Calculated properties

At the r²SCAN level, OsTc5N3 (space group R3m) shows a reflectance at 58.4 nm by TDDFT of 32.1 %, a reflectance at 30.4 nm by TDDFT of 0.48 %, a depth of absorption at 58.4 nm by TDDFT of 4.2 nm and a depth of absorption at 30.4 nm by TDDFT of 21.4 nm.

At the HSE06 level, PO2F (space group Pna2_1) shows a calculated least direct gap of 7.73 eV, a density of 2.26 g/cm³ and an energy above competing phases of 10 meV/atom.

In experiments on WMoSe4 (alloy, P63/mmc), the smallest direct gap is 1.56 eV (optical absorption at room temperature). At the HSE06+D3 level, WMoSe4 (space group P-6m2) shows a calculated least direct gap of 1.86 eV, a density of 8.73 g/cm³ and an energy above competing phases of 2 meV/atom.

According to r²SCAN, a (111)-oriented surface of ScTiAu4 (space group P4/mmm) has a surface energy of 1.39 J/m2.

At the r²SCAN level, Rb3NaEr2(IO3)F9 (space group R3m) (remark: 4f moments left out) shows a net magnetic moment of 0.00 μB/atom.

At the Boltzmann equation in PET-MAD, on a structure that the potential relaxed and DFT didn't level, Na3Li3As2 (space group Cmce) (temperature: 300) shows a mean lattice thermal conductivity at 300 K by the Boltzmann equation in a learned potential of 0.86 W/(m K), a lattice thermal conductivity in its best direction at 300 K by the Boltzmann equation in a learned potential of 0.94 W/(m K), a lattice thermal conductivity in its worst direction at 300 K by the Boltzmann equation in a learned potential of 0.77 W/(m K), a ratio of the best direction's lattice thermal conductivity to the worst's at 300 K by the Boltzmann equation in a learned potential of 1.22, a mean lattice thermal conductivity with one isotope of each element at 300 K by the Boltzmann equation in a learned potential of 0.87 W/(m K) and a mean width of the phonons, as a share of their frequency, at 300 K by the Boltzmann equation in a learned potential of 6.50 %.

According to PBEsol, with HSE06's band energies, PtS2 (space group P-3m1) (carriers: electrons) has a size of the Seebeck coefficient with 10¹⁸ electrons per cm³, by that model of 510 μV/K and an electrons' density-of-states mass on HSE06's bands of 1.94 mₑ.

According to r2SCAN+rVV10, HgAl2Se2 (space group R-3m) has a volume of 26.0 Å³/atom.

At the DD-r2SCANH with r2SCAN's spin-orbit coupling level, Cs8ZnIn10 (space group P4/nnc) shows a calculated band gap of 0.50 eV.

At the r²SCAN level, Rb3KBa4Ti4Nb4O24 (space group R3m) shows a largest longitudinal piezoelectric stress coefficient of 6.05 C/m², a largest longitudinal piezoelectric voltage coefficient of 157.2 mV m/N, a hydrostatic piezoelectric coefficient of 24.0 pC/N, a largest coupling of a longitudinal thickness vibration of 53.1 %, a least principal strain coefficient in a field along the polar axis of 5.9 pC/N and a largest coupling of a shear thickness vibration of 94.5 %.

At the HSE06 level, La3Co2Ga3O12 (space group Ia-3d) shows a calculated least direct gap of 3.95 eV and a calculated band gap with spin-orbit coupling of 3.95 eV.

According to r²SCAN, the (10-14) surface of LuGa(BO3)2 (space group R-3) has a surface energy of 0.91 J/m2.